luzonite-type In3GaAs4 (P-43m)
functional: DFT-LDA
volume: 26 Å³ per atom

ordered Mg0.5Cd0.5SnSe2 (Cmmm), -1.6% uniaxial strain parallel to [001]
functional: SevenNet-l3i5 (machine-learned potential)
volume: 25 Å³ per atom

indium(I) bromide (Pm-3m)
functional: DFT (PBEsol)
volume: 30 Å³ per atom
experiment: InBr (Cmcm): volume = 32.67 Å³/atom (diffraction)

Al2LaO6Y (Imm2)
functional: PET-OMAD-S (machine-learned potential)
volume: 11 Å³ per atom

Tl2Pb2FeO6 (I4/mmm)
functional: DFT (PBE)
volume: 15 Å³ per atom

CoCuFePd (Pmmm)
functional: DFT (PBEsol)
volume: 12 Å³ per atom

epsilon-Ag3Sn (Pmmn)
functional: DFT (PBE)
volume: 19 Å³ per atom
experiment: volume = 18.49 Å³/atom (diffraction)

beta-tin nitride, +3% isotropic strain within the (0001) plane
functional: DFT (PBE)
volume: 18 Å³ per atom

Al2LuScO6 (P-6m2)
functional: DFT (PBEsol)
volume: 12 Å³ per atom

Au2CoCuPd2 (Pm), -1% isotropic strain within the (001) plane
functional: DFT (PBE)
volume: 15 Å³ per atom

ordered CoGe0.25Si0.75 (P21), under 7.5 GPa
functional: SevenNet-0 (machine-learned potential)
volume: 11 Å³ per atom

Ga4AlN5 (I-4m2), -1.5% biaxial strain in the (100) plane
functional: DFT (PBEsol)
volume: 11 Å³ per atom

niobium arsenide (I41md), +3.6% uniaxial strain parallel to [001]
functional: DFT (PBE)
volume: 18 Å³ per atom
experiment: unstrained NbAs (I41md): volume = 17.39 Å³/atom (diffraction)

Co3Ni3PdZn (P4mm), -1.5% biaxial strain in the (110) plane
functional: CHGNet 0.3.0 (machine-learned potential)
volume: 12 Å³ per atom

ordered Sn0.5Ge0.5S0.5Se0.5 (Pm), -1% isotropic strain within the (001) plane
functional: rev-vdW-DF2
volume: 24 Å³ per atom

Cl6MnPb (Pmma)
functional: optB88-vdW
volume: 27 Å³ per atom

wurtzite InAs (P63mc), -2% biaxial strain in the (0001) plane
functional: DFT (PBE)
volume: 29 Å³ per atom
experiment: unstrained InAs (F-43m): volume = 27.79 Å³/atom (diffraction)

1T-tin disulfide
functional: PBE+D3(BJ)
volume: 23 Å³ per atom

spinel magnesium indium oxide (Fd-3m)
functional: DFT (PBEsol)
volume: 13 Å³ per atom

Ga2InP3 (P3m1), +1% isotropic strain within the (0001) plane
functional: GFN1-xTB (tight binding)
volume: 24 Å³ per atom

Cs2F6InTl (Fm-3m)
functional: PET-OMAD-S (machine-learned potential)
volume: 21 Å³ per atom

GdGe2Ru2 (I4/mmm), -0.5% isotropic strain within the (001) plane
functional: DFT (PBEsol)
volume: 17 Å³ per atom

3R-tantalum disulfide
functional: PBE+D3(BJ)
volume: 19 Å³ per atom
experiment: TaS2 (Fmm2): volume = 35.06 Å³/atom (diffraction)

ordered Al0.75In0.25N (I4/mmm)
functional: r2SCAN meta-GGA
volume: 10 Å³ per atom

Ag2CeIn3Rh (P-4m2)
functional: DFT (PBEsol)
volume: 22 Å³ per atom

GeO6Si2 (C222), -1% uniaxial strain parallel to [100]
functional: DFT (PBE)
volume: 15 Å³ per atom

La3NbO7 (Cmmm)
functional: DFT (PBE)
volume: 16 Å³ per atom
experiment: La3NbO7 (Cmcm): volume = 15.01 Å³/atom (diffraction)

Sn (Fm-3m)
functional: GFN1-xTB (tight binding)
volume: 20 Å³ per atom
experiment: Sn (I41/amd): volume = 27.05 Å³/atom (diffraction)

titanium dioxide (P3221)
functional: PET-MAD-S 1.6 (machine-learned potential)
volume: 20 Å³ per atom
experiment: TiO2 (P42/mnm): volume = 10.39 Å³/atom (diffraction)

zirconium germanate (I-4m2), under 2 GPa
functional: PET-OMat-S (machine-learned potential)
volume: 13 Å³ per atom
experiment: ZrGeO4 (I41/a) at ambient pressure: volume = 10.41 Å³/atom (diffraction)

Na4PtRuSb4 (C2/m), +0.75% uniaxial strain parallel to [010]
functional: r2SCAN meta-GGA
volume: 25 Å³ per atom

MoReS2Te2 (Imm2)
functional: DFT (PBE)
volume: 22 Å³ per atom